Simulation summary

Formula & Method & Volume [Å³/atom] & observed \\
\hline
theta-Al2O3 & SevenNet-l3i5 (machine-learned potential) & 10 & volume = 9.37 Å³/atom (diffraction) \\